Compound & Symmetry & Method & Result & expt. \\
\hline
Ag3Cu3Sn2 & Pm, #6 & PET-OMat-S (machine-learned potential) & shear modulus (Hill average) 19.64 GPa; Young's modulus (Hill average) 54.78 GPa; Poisson's ratio (Hill average) 0.394; longitudinal speed of sound in a polycrystal 3.505 km/s; transverse speed of sound in a polycrystal 1.464 km/s; elastic Debye temperature 191.6 K & - \\
InAlNSb & R3m, #160 & PET-MAD-S 1.6 (machine-learned potential) & shear modulus (Hill average) 25.94 GPa; Young's modulus (Hill average) 69.11 GPa; elastic constant C11 101.2 GPa; elastic constant C12 46.21 GPa; elastic constant C13 46.73 GPa; elastic constant C33 142.9 GPa & - \\
NiO & P42/mmc, #131 & PBEsol & shear modulus (Hill average) 56.53 GPa; Young's modulus (Hill average) 155.7 GPa; elastic constant C11 301.9 GPa; elastic constant C12 104.1 GPa; elastic constant C13 177.7 GPa; elastic constant C33 462.0 GPa & NiO (Fm-3m): shear modulus 90.8 GPa (at 298 K, from the elastic constants), Young's modulus 231.9 GPa (single crystal, 298 K) \\
trigonal Te & P3121, #152 & PBE+D3(BJ) & shear modulus (Hill average) 24.03 GPa; Young's modulus (Hill average) 59.18 GPa; elastic constant C11 55.28 GPa; elastic constant C12 12.28 GPa; elastic constant C13 33.68 GPa; elastic constant C33 87.48 GPa & shear modulus 16 GPa (trigonal), Young's modulus 41 GPa, C11 32.57 GPa (single crystal), C12 9.1 GPa (single crystal), C13 24.5 GPa (single crystal), C33 72.2 GPa (single crystal, 295 K, sound velocity) \\